DFT results

With PBEsol, we obtain for hexagonal Fe$_3$Sn in P6$_3$/mmc, hexagonal (spin-parallel state) a volume of 13.2 Å³ per atom. Measurements on Fe3Sn (P63/mmc) find a volume of 13.98 Å³/atom (diffraction).